- Tl2InGaSe4 (#121): r²SCAN m_e* 0.41 m_0
- ordered NiGe0.5Si0.5(010) surface (#31), 16.0 Å slab: GGA-PBE specific surface energy 1.65 J/m2
- In3GaAs2Sb2 (#156): PET-MAD-S 1.6 (machine-learned potential) G_H 25.53 GPa, isotropic Young's modulus in the Voigt–Reuss–Hill (VRH) scheme 65.62 GPa, elastic modulus C11 86.74 GPa, elastic modulus C12 35.89 GPa, elastic modulus C13 26.75 GPa, elastic modulus C33 106.4 GPa
- CuInF4(100) surface (#12), 3.4 Å slab: GGA-PBEsol specific surface energy 0.84 J/m2
- yttrium monosulfide (#71): PET-OMAD-S (machine-learned potential) V/N 20.3 Å^3/atom; vs experiment: YS (Fm-3m): volume = 20.65 Å³/atom (diffraction)
- RbAlHf2S4O2 (#65): GGA-PBE (remark: doubtful: the cell and its end members may not have kept one structure) energy of mixing ΔE_mix (reference states: RbAlHf2O6 and RbAlHf2S6, both in space group P4/mmm) -2.256 meV per atom
- CoNiB (Fmmm): GGA-PBE mean density of states in a window of roughly ±0.2 eV centred on E_F 0.845 states/eV per atom, spin polarization near E_F -25.00 %, maximum local spin moment 0.712 μB
- ordered Ga1.5Al0.5O3 (#146), V_Ga⁰ center (site 1 of 3), 40-atom supercell, elemental reference states: r²SCAN (remark: doubtful: it includes the strain energy of another functional's geometry) formation energy E_f 9.29 eV
- ScInO3 (R-3), (0001) surface, 9.6 Å film: LDA ionization potential 6.79 eV
- ordered Ge0.5Si2.5N4 (#82), V_Si⁰ center (site 2 of 2), 28-atom supercell, elemental reference states: LDA (remark: doubtful: it includes the strain energy of another functional's geometry) formation energy E_f 11.03 eV
- Bi2Te2S (#160), 2D sheet, 3 layers thick: MACE-MPA-0+D3(BJ) (machine-learned potential) cleaving energy 0.42 J/m2
- HfZrGe2O8 (#82): r²SCAN+rVV10 (remark: doubtful: it includes the strain energy of another functional's geometry) E_f -2.88 eV atom⁻¹